DFT results

1. rock-salt KCl [Fm-3m]: PW91 computed lowest direct band-gap energy E<sub>dir</sub> 5.118 eV; vs expt.: band gap 8.7 eV (rock salt, mostly low-temperature values)
2. Ruddlesden-Popper strontium orthostannate [I4/mmm], biaxially strained by +0.8% in the (110) plane: mBJ computed lowest direct band-gap energy E<sub>dir</sub> 4.689 eV; vs expt.: unstrained Sr2SnO4 (Cmce): optical gap 4.6 eV (roughly, at an unstated temperature, by optical absorption)
3. BaSnO<sub>2</sub> [P4mm], lattice fixed to that of PbSnO<sub>2</sub>: SCAN computed lowest direct band-gap energy E<sub>dir</sub> 1.747 eV
4. ZrSn<sub>3</sub>Se<sub>8</sub> [P-3m1], biaxially strained by +1.5% in the (0001) plane: DFT-r2SCAN computed lowest direct band-gap energy E<sub>dir</sub> 0.857 eV
5. In2AlPAs2 [Imm2]: PBEsol+D3(BJ) computed lowest direct band-gap energy E<sub>dir</sub> 0.682 eV
6. ordered Mg<sub>0.5</sub>Zn<sub>0.5</sub>O [R-3m], +3% axial strain in the [11-20] direction: DFT (LDA) computed lowest direct band-gap energy E<sub>dir</sub> 2.348 eV; vs expt.: Mg0.5Zn0.5O (alloy, P63mc): band gap 4.5 eV (film)
7. ordered Ge<sub>0.25</sub>Si<sub>0.75</sub> [P3m1]: GFN1-xTB (tight binding) computed lowest direct band-gap energy E<sub>dir</sub> 0.722 eV
8. InOBr (indium oxybromide) [Pmmn], +4.5% strain along the [010] axis, no transverse cell relaxation: HSE06@PBE computed lowest direct band-gap energy E<sub>dir</sub> 3.034 eV
9. GeSiS4 [I-4]: DFT-PBE computed lowest direct band-gap energy E<sub>dir</sub> 2.606 eV
10. ZnAl6SnN8 [Pm]: HSE06@PBE computed lowest direct band-gap energy E<sub>dir</sub> 3.602 eV
11. Ge<sub>2</sub>BiSbSe<sub>5</sub> [Cm]: HSE03 computed lowest direct band-gap energy E<sub>dir</sub> 0.272 eV
12. rocksalt yttrium nitride, biaxially strained by -0.8% in the (001) plane: DFT (LDA) (remark: doubtful: the gap is so narrow that the bands may be crossed or inverted) computed lowest direct band-gap energy E<sub>dir</sub> 0.444 eV; vs expt.: unstrained YN (Fm-3m): smallest direct gap 1.45 eV (powder, optical absorption edge)